Q: What does PBE0@PBE give for the (110) surface of C (#227) (film thickness: 12.6 Å, termination: H)?
A: The calculated direct band gap is 3.404 eV.
In experiments on bulk C (diamond, Fd-3m), the smallest direct gap is 7.4 eV (single crystal, 300 K, type IIa, optical).

Task: estimate the HSE06@PBE result for Cd₃SeS₂ (#36).
Answer: calculated direct band gap 1.806 eV

Task: estimate the HSE06 hybrid DFT result for a sheet of Zn2PBr (P3m1) (4 layers).
Answer: calculated direct band gap 0.599 eV

Q: What does DFT (PBEsol) give for the (001) surface of moganite (SiO2) (C2/c) (3.4 Å film)?
A: The calculated direct band gap is 4.780 eV.
In the lab, bulk SiO2 (P42/mnm) shows an optical gap of 8.75 eV (single crystal, 290 K, optical absorption threshold).

Q: What does rev-vdW-DF2 give for a 2D form of Sc₂Ge₂S₅ (#164) (number of layers: 2)?
A: The calculated direct band gap is 1.017 eV.

Task: estimate the r2SCAN meta-GGA result for the (100) surface of Sc₅InN₆ (#12) (film thickness 14.3 Å).
Answer: calculated direct band gap 0.557 eV

Task: estimate the HSE06 hybrid DFT result for the (010) surface of monoclinic MgWO₄ (film thickness 11.5 Å).
Answer: calculated direct band gap 4.961 eV
In experiments on bulk MgWO4 (P2/c), the band gap is 4.95 eV (77 K, excitation threshold of thermally stimulated luminescence).

Q: What does DFT (PBE) give for the (112̄0) surface of TiSiC₂ (#156) (film thickness 6.5 Å)?
A: The calculated direct band gap is 0.825 eV.

Q: What does HSE06@PBE give for the (001) surface of B1 MgSe (film thickness 16.3 Å)?
A: The calculated direct band gap is 3.014 eV.
Measurements on bulk MgSe (zinc blende, F-43m) find a band gap of 4.05 eV (300 K).

Task: estimate the PBEsol+D3 result for the (112̄0) surface of Al₂NP (#156) (film thickness 6.9 Å).
Answer: calculated direct band gap 1.481 eV

Q: What does PBEsol+D3 give for the (11-20) surface of MgZn4S4Se (R3m) (7.8 Å film)?
A: The calculated direct band gap is 2.798 eV.

Q: What does PBE+D3(BJ) give for the (010) surface of InGa₂AlP₄ (#8) (film thickness 9.9 Å)?
A: The calculated direct band gap is 1.428 eV.

Q: What does HSE06@PBE give for Bi₂InSbS₂Te₄ (#6)?
A: The calculated direct band gap is 0.847 eV.

Q: What does HSE06@PBE give for the (010) surface of ordered Hf₀.₅Zr₀.₅O₂ (#59) (film thickness 7.1 Å)?
A: The calculated direct band gap is 5.471 eV.

Task: estimate the HSE06 hybrid DFT result for a (001) film of TiO2 (about 9 Å thick).
Answer: calculated direct band gap 4.352 eV

Task: estimate the r2SCAN+D3(BJ) result for a sheet of Bi2OS2 (P4/nmm) (2 layers).
Answer: calculated direct band gap 0.846 eV
In the lab, bulk Bi2OS2 (tetragonal layered, CeOBiS2 type, P4/nmm) shows a band gap of 0.99 eV (powder, diffuse reflectance).